Compound, Symmetry, System, observed, Theory, Remark, Result
MoTi3Si3Ge, "Pm, monoclinic", -2% [100] uniaxial strain, -, r2SCAN+rVV10, -, D(E) averaged from about 0.2 eV below to about 0.2 eV above E_F 0.514 states/eV per atom
α-WP2, -, -0.8% [010] uniaxial strain, -, PBEsol, -, D(E) averaged from about 0.2 eV below to about 0.2 eV above E_F 0.264 states/eV per atom; elastic strain energy 0.886 meV atom⁻¹; uniaxial tensile stress (negative in compression) -2.357 GPa
Cu5Al3, "P2/m, monoclinic", -, -, PBE, -, D(E) averaged from about 0.2 eV below to about 0.2 eV above E_F 0.236 states/eV per atom
MnAu2, I4/mmm, at 15 GPa, MnAu2 (I4/mmm) at ambient pressure: ordered moment 3.5 μB (for Mn), r2SCAN, -, D(E) averaged from about 0.2 eV below to about 0.2 eV above E_F 0.248 states/eV per atom; average Fermi velocity 10.00 10⁵ m/s; spin polarization near the Fermi level 7.36 %; largest atomic spin magnetic moment 3.906 μB
VNbO4, I-4m2, -, -, PBE, -, D(E) averaged from about 0.2 eV below to about 0.2 eV above E_F 0.512 states/eV per atom; spin polarization near the Fermi level 88.84 %; largest atomic spin magnetic moment 1.711 μB
CuGeSb2Te5, "P3m1, trigonal", -1.5% axial strain along [1-100] at fixed cross-section, -, vdW-DF-C09, -, D(E) averaged from about 0.2 eV below to about 0.2 eV above E_F 0.444 states/eV per atom
Ti2CS MAX phase, -, -, -, LDA, doubtful, D(E) averaged from about 0.2 eV below to about 0.2 eV above E_F 0.271 states/eV per atom
Sn2PtPd, "Pmn2_1, orthorhombic", at the lattice parameters of PdNiSn2, -, PBEsol, -, D(E) averaged from about 0.2 eV below to about 0.2 eV above E_F 0.225 states/eV per atom